Calculated properties

Formula; Space group; Case; Method; Calculated band gap [eV]; experiment
lead hafnium oxide PbHfO3; Pm-3m, No. 221; at the lattice parameters of PbTiO3; HSE06; 3.5; unstrained PbHfO3 (perovskite, Pbam): band gap 3.4 eV (optical measurement)
ScIn2P2As; P-6m2, No. 187; at 1.5 GPa; PBE+D3(BJ); 0.0; -
NbWS2Se2; -; two-dimensional (2D) nanosheet, isotropic in-plane strain of -1.5%; RPBE; 0.0; -
stannite Cu2HgGeS4; I-42m, No. 121; +1.5% (001) biaxial strain; r²SCAN; 0.2; unstrained Cu2HgGeS4 (high-temperature orthorhombic, Pmn21): band gap 1.6 eV
Sr3AlAs3; Cmce; -3% uniaxial strain along [100]; HSE06@PBE; 1.6; -
SnSiGe8C2; Cm, No. 8; -0.8% (010) biaxial strain; PBE+D3(BJ); 0.0; -
tantalum vanadium selenide TaVSe5; Pm, No. 6; at 6 GPa; rev-vdW-DF2; 0.0; -
sodium silver bismuth sulfide Na2AgBi3S6; C2/m, No. 12; (001) biaxial strain, ε_∥ = +1%, ε_⊥ = 0; r²SCAN; 1.2; -
ZrSiO4; F-43m; -; PBE; 5.0; ZrSiO4 (amorphous): band gap 6.0 eV
ordered Ga0.5Sc0.5N; P3m1, No. 156; at the lattice parameters of GaAlN2; HSE06; 4.5; -
lithium gallium germanide LiGaGe; P63mc, No. 186; +2% (0001) biaxial strain; rSCAN; 0.0; -
indium gallium aluminum nitride InGaAlN3; P3m1, No. 156; +1.5% (0001) biaxial strain; PBE; 0.7; -
cesium lithium lead chloride CsLiPb2Cl6; P4/mmm, No. 123; at 4.5 GPa; HSE06@PBE; 2.6; -
iridium zinc boride Ir2ZnB2; I4/mmm, No. 139; -; SCAN; 0.0; -
ordered In0.5Al0.5N; P3m1, No. 156; -; PW91; 1.0; In0.5Al0.5N (alloy, wurtzite, P63mc): optical gap 2.56 eV (film, sputtered on sapphire, degenerate n-type 10^20-10^21 cm-3, Burstein-Moss shifted)
InGa3AlP5; Imm2; -; PBEsol; 1.3; -
GeSiO4; P21; -; PBEsol; 4.2; -
WSeS; P-6m2, No. 187; -; HSE06@PBE; 1.0; WSeS (P3m1): optical gap 1.9 eV (film, 1 layer, 0 K, photoluminescence)
In2CS; P3m1, No. 156; -; PBE0; 1.1; -
FeIrMn2; Fm-3m; -1% uniaxial strain along [001]; PBEsol; 0.0; -
Au2HgSn; P-6m2; -; PBE; 0.0; -
MoNb4C2N3; R-3m, No. 166; at 5 GPa; PBE; 0.0; -
AlBN2; P3m1, No. 156; (0001) biaxial strain, ε_∥ = -4.5%, ε_⊥ = 0; GW (G0W0@PBEsol); 4.8; -
B4AlNAs4; R3m, No. 160; -; HSE06; 1.5; -
Sb2Sc5N7; I-4m2, No. 119; -; PW91; 0.0; -
GeSiN2O; Cm, No. 8; -; PBE; 3.6; -
intermetallic BaHfAl4; F-43m, No. 216; -1% (111) biaxial strain; PBEsol; 0.0; -
GaAlN2; Ima2; -; HSE06@PBE; 4.1; -
Sn6SSe3Te2; C2/m; on the lattice of Ge6SSe3Te2; optB86b-vdW; 0.0; -
Ta2N2PBr; Pc, No. 7; -; r2SCAN+rVV10; 0.0; -
barium strontium niobium oxide Ba3SrNb2O9; P-3m1, No. 164; +3% (0001) biaxial strain; HSE06@PBE; 4.5; -
Cd2MnSeTe2; Imm2, No. 44; -; LDA; 0.3; -